Simulation summary

Task: estimate the r2SCAN+rVV10 result for a vertical MoS<sub>2</sub>/BiTeI heterostructure of monolayers.
Answer: interface binding energy 13.4 meV Å⁻², separation between the two sheets 3.55 angstrom and interfacial dipole step ΔV 0.0696 eV

Task: estimate the r2SCAN+rVV10 with HSE06 band edges result for rutile IrO<sub>2</sub>(110)/tetragonal GeO<sub>2</sub>(100) (remark: this method failed a lab check: a barrier's change between two metals on one substrate).
Answer: Schottky barrier height for electrons 1.06 eV and Schottky barrier height for holes 2.69 eV

Q: What does r2SCAN+rVV10 with HSE06 band edges give for a film of orthorhombic Na<sub>2</sub>PtO<sub>2</sub>(001) on cubic ScPtSb(110)?
A: The valence band offset (Na<sub>2</sub>PtO<sub>2</sub> relative to ScPtSb) is -2.04 eV and the conduction band offset (Na<sub>2</sub>PtO<sub>2</sub> relative to ScPtSb) is 0.368 eV.

Q: What does r2SCAN+rVV10 give for fcc Pt(111) on top of trigonal Pr<sub>2</sub>O<sub>2</sub>S(01-11), lattice match 2 (remark: this method failed a lab check: work of separation)?
A: The interfacial work of separation is 1.55 J/m2.

Q: What does r2SCAN+rVV10 with HSE06 band edges give for R-3m CdCN2(01-12) on I41/a CaWO4(001)?
A: The valence band offset (CdCN<sub>2</sub> relative to CaWO<sub>4</sub>) is 2.67 eV and the conduction band offset (CdCN<sub>2</sub> relative to CaWO<sub>4</sub>) is 0.687 eV.

Task: estimate the DFT-HSE06 result for tetradymite-type Sb2Te2Se (R-3m).
Answer: theoretical E<sub>gap</sub> 0.39 eV
When it is measured, the band gap is 0.34 eV (296 K, optical transmission).

Q: What does r2SCAN+rVV10 give for hexagonal MoSe<sub>2</sub>(0001) on top of cubic Ge(100)?
A: The minimum interfacial distance is 2.76 angstrom and the interface dipole barrier is 0.0653 eV.

Q: What does r2SCAN+rVV10 with HSE06 band edges give for a film of TiO<sub>2</sub>(101) [P4<sub>2</sub>/mnm] on olivine-type Ca<sub>2</sub>GeO<sub>4</sub>(100)?
A: The valence band offset (TiO<sub>2</sub> relative to Ca<sub>2</sub>GeO<sub>4</sub>) is 0.897 eV and the conduction band offset (TiO<sub>2</sub> relative to Ca<sub>2</sub>GeO<sub>4</sub>) is -1.18 eV.

Q: What does r2SCAN+rVV10 with HSE06 band edges give for a film of cubic BaO(100) on tetragonal PrSF(001), lattice match 2 (remark: 4f levels left out)?
A: The valence band offset (BaO relative to PrSF) is 1.37 eV and the conduction band offset (BaO relative to PrSF) is 2.52 eV.

Q: What does HSE06 + SOC give for Al0.4375Ga0.5625N/AlN on AlN(0001) (remark: this method failed a lab check: barrier for holes)?
A: The valence band offset (Al<sub>0.4375</sub>Ga<sub>0.5625</sub>N relative to AlN) is 0.476 eV.

Task: estimate the r2SCAN+rVV10 result for cubic Li<sub>2</sub>AgSb(110) on top of cubic Li<sub>3</sub>Sb(110).
Answer: interfacial work of separation 1.36 J/m2, minimum interfacial distance 2.77 angstrom and interface dipole barrier 0.276 eV

Task: estimate the r2SCAN+rVV10 with HSE06 band edges result for R3c BiAlO3(11-20) on Fm-3m KBr(110).
Answer: valence band offset (BiAlO<sub>3</sub> relative to KBr) 0.0343 eV and conduction band offset (BiAlO<sub>3</sub> relative to KBr) -1.80 eV

Q: What does DFT-r2SCAN give for VGe (P2<sub>1</sub>3) (partner: sapphire(0001), face: (2 1 1))?
A: The interfacial work of adhesion to the α-alumina (0001) surface, computed with r2SCAN is 0.89 J/m2 and the r2SCAN adhesion-to-cohesion ratio on (0001) sapphire is 0.22.

Task: estimate the r2SCAN+rVV10 result for a Bi(0001) coating on anti-anatase-type Mo<sub>2</sub>N(100).
Answer: separation between the metal and substrate slabs 2.51 angstrom

Q: What does r2SCAN+rVV10 with HSE06 band edges give for I4/mmm Ba2ZnN2(001) on P4/nmm AgLaOS(001)?
A: The valence band offset (Ba<sub>2</sub>ZnN<sub>2</sub> relative to AgLaOS) is 0.989 eV and the conduction band offset (Ba<sub>2</sub>ZnN<sub>2</sub> relative to AgLaOS) is -0.221 eV.

Task: estimate the r2SCAN+rVV10 result for trigonal MgCl<sub>2</sub>(0001) on top of orthorhombic RuSb<sub>2</sub>(110).
Answer: interfacial work of separation 0.208 J/m2, minimum interfacial distance 3.57 angstrom and interface dipole barrier -0.145 eV

Q: What does r2SCAN+rVV10 give for tetragonal AgGaSe<sub>2</sub>(101) on top of cubic BaSnO<sub>3</sub>(110)?
A: The interfacial work of separation is 0.631 J/m2, the minimum interfacial distance is 1.88 angstrom and the interface dipole barrier is 0.947 eV.

Q: What does r2SCAN+rVV10 give for hexagonal Zn(0001) on top of α-ThSiO<sub>4</sub>(100)?
A: The minimum interfacial distance is 2.11 angstrom and the interface dipole barrier is 0.520 eV.

Task: estimate the r2SCAN+rVV10 result for orthorhombic RuP<sub>2</sub>(101) on top of monoclinic Ga<sub>2</sub>O<sub>3</sub>(100).
Answer: interfacial work of separation 0.887 J/m2, minimum interfacial distance 1.84 angstrom and interface dipole barrier 0.917 eV

Q: What does r2SCAN+rVV10 with HSE06 band edges give for trigonal Sb<sub>2</sub>Te(0001)/monoclinic ZrSe<sub>3</sub>(001) (remark: this method failed a lab check: a barrier's change between two metals on one substrate)?
A: The Schottky barrier height for electrons is 0.258 eV and the Schottky barrier height for holes is 0.689 eV.

Q: What does r2SCAN+rVV10 give for cubic ThN(100) on top of tetragonal SnO(001)?
A: The minimum interfacial distance is 3.42 angstrom and the interface dipole barrier is -1.54 eV.

Q: What does HSE06 + SOC give for the Al<sub>0.875</sub>Ga<sub>0.125</sub>P<sub>0.6875</sub>Sb<sub>0.3125</sub>/AlAs<sub>1−x</sub>P<sub>x</sub> (x = 0.9375) heterojunction, strained to AlAs<sub>0.4375</sub>P<sub>0.5625</sub> (001)?
A: The conduction band offset (AlAs<sub>0.0625</sub>P<sub>0.9375</sub> relative to Al<sub>0.875</sub>Ga<sub>0.125</sub>P<sub>0.6875</sub>Sb<sub>0.3125</sub>) is -0.197 eV, the valence band offset (Al<sub>0.875</sub>Ga<sub>0.125</sub>P<sub>0.6875</sub>Sb<sub>0.3125</sub> relative to AlAs<sub>0.0625</sub>P<sub>0.9375</sub>) is 1.05 eV, the theoretical E<sub>g</sub>(Al<sub>0.875</sub>Ga<sub>0.125</sub>P<sub>0.6875</sub>Sb<sub>0.3125</sub>) is 1.21 eV and the theoretical E<sub>g</sub>(AlAs<sub>0.0625</sub>P<sub>0.9375</sub>) is 2.06 eV.

Task: estimate the r2SCAN+rVV10 result for antifluorite Rh<sub>2</sub>P(110) on top of tetragonal CdZnTe<sub>2</sub>(100) [zincblende (110)].
Answer: minimum interfacial distance 2.62 angstrom and interface dipole barrier 0.378 eV

Q: What does r2SCAN+rVV10 give for P63/mmc TlInS2(10-12) on R-3m NaInS2(10-14), fit 2?
A: The interfacial work of separation is 0.434 J/m2, the minimum interfacial distance is 2.79 angstrom and the interface dipole barrier is 0.250 eV.

Task: estimate the r2SCAN+rVV10 result for hexagonal Dy(0001) on top of TiSi<sub>2</sub>(001) [Fddd].
Answer: interfacial work of separation 3.06 J/m2, minimum interfacial distance 2.70 angstrom and contact potential difference Φ(Dy) − Φ(TiSi<sub>2</sub>) -0.257 eV

Task: estimate the r2SCAN+rVV10 with HSE06 band edges result for a Pt(001) coating on Sr-ended orthorhombic perovskite-type SrHfO<sub>3</sub>(101).
Answer: Schottky barrier height for electrons 2.95 eV

Q: What does r2SCAN+rVV10 give for cubic CsPbCl<sub>3</sub>(110) on top of orthorhombic CsPbBr<sub>3</sub>(010)?
A: The interfacial work of separation is 0.300 J/m2, the minimum interfacial distance is 2.82 angstrom and the interface dipole barrier is -0.267 eV.

Q: What does r2SCAN+rVV10 with HSE06 band edges give for cubic Sc<sub>3</sub>InN(110)/tetragonal ZnGeAs<sub>2</sub>(110) (remark: this method failed a lab check: a barrier's change between two metals on one substrate)?
A: The Schottky barrier height for electrons is 0.597 eV and the Schottky barrier height for holes is 0.424 eV.

Q: What does r2SCAN+rVV10 give for tetragonal FePd(001) on top of palmierite-type Ba<sub>3</sub>P<sub>2</sub>O<sub>8</sub>(01-15)?
A: The minimum interfacial distance is 2.06 angstrom and the interface dipole barrier is 1.93 eV.

Task: estimate the r2SCAN+rVV10 result for tetragonal CuAl<sub>2</sub>(101) on top of tetragonal MgF<sub>2</sub>(100).
Answer: minimum interfacial distance 1.84 angstrom and interface dipole barrier 0.380 eV

Task: estimate the r2SCAN+rVV10 result for hexagonal Tb(10-10) on top of tetragonal Ba<sub>2</sub>SnO<sub>4</sub>(001) (remark: this method failed a lab check: work of separation).
Answer: interfacial work of separation 1.13 J/m2

Q: What does r2SCAN+rVV10 give for cubic ZnS(110) on top of monoclinic SrGeO<sub>3</sub>(100)?
A: The interfacial work of separation is 0.859 J/m2, the minimum interfacial distance is 1.92 angstrom and the interface dipole barrier is 1.39 eV.